Computed values

At the r2SCAN+rVV10 level, CsCdIn2Cl5 (space group I4/mcm) shows a volume of 29.5 Å³/atom. At the r2SCAN+rVV10 level, C3H4N4Na2O7 (space group C2/c) shows a volume of 10.2 Å³/atom. In the lab, it shows a volume of 10.78 Å³/atom (296 K, diffraction). According to DFT (r2SCAN), Au6Ca2Ge3 (space group P-62m) has a volume of 20.7 Å³/atom. According to DFT (r2SCAN), Re2MgSr3N6 (space group P-3m1) has a volume of 17.3 Å³/atom. According to DFT (r2SCAN), Na3Sc2InO6 (space group C2/m) has a volume of 11.9 Å³/atom. According to DFT (r2SCAN), Rb4H4Te2O10·10H2O (space group P-1) has a volume of 10.6 Å³/atom. According to DFT (r2SCAN), Tl2TcSc6 (space group P-62m) has a volume of 22.6 Å³/atom. According to DFT (r2SCAN), Zn2Au8Sc (space group C2/m) has a volume of 17.0 Å³/atom. According to r2SCAN+rVV10, C28H32O4S2 (space group P-1) has a volume of 9.0 Å³/atom. In experiments on C28H32O4S2 (P-1), the volume is 9.65 Å³/atom (180 K, diffraction). According to r2SCAN+rVV10, TaTl2Br2Cl4 (space group C2/m) has a volume of 27.9 Å³/atom. According to r2SCAN+rVV10, Th3CeCa4As8 (space group R-3m) has a volume of 27.0 Å³/atom. According to r2SCAN+U, Mn2HfGe4O12 (space group P4/nbm) has a volume of 11.9 Å³/atom. At the DFT (r2SCAN) level, La4RuGa (space group C2/c) shows a volume of 30.0 Å³/atom. According to DFT (r2SCAN), Sn2AuPdLa (space group P2_1/m) has a volume of 23.7 Å³/atom. At the DFT (r2SCAN) level, Ca2NiGa3 (space group Cm) shows a volume of 19.8 Å³/atom. At the DFT (r2SCAN) level, IrFe3 (space group Immm) shows a volume of 12.7 Å³/atom.